Task: estimate the AM05 result for Pt2CuIn in I4/mmm.
Answer: E_form -0.38 eV/atom

Q: What does N12 give for CdZn2HgSeTe3 in Cm?
A: The E_form is -0.35 eV/atom.

Q: What does r2SCAN+D3(BJ) give for AsP7S12 in P1?
A: The E_form is -0.25 eV/atom.

Task: estimate the optB88-vdW result for HgF2 in Fm-3m.
Answer: E_form -1.76 eV/atom
In the lab, it shows a formation enthalpy of -405 kJ/mol (298 K).

Q: What does PBEsol+D3 give for LiKSO4 in I-4?
A: The E_form is -2.00 eV/atom.

Task: estimate the r²SCAN result for LuMoN3 in Ama2.
Answer: E_form -1.06 eV/atom

Task: estimate the DFT-LDA result for FePt in P4/nmm.
Answer: E_form -0.05 eV/atom
Measurements on FePt (P4/mmm) find a formation enthalpy of -45.9 kJ/mol (give or take 0.02).

Task: estimate the r²SCAN result for NaZnAsO4 in I-4.
Answer: E_form -1.67 eV/atom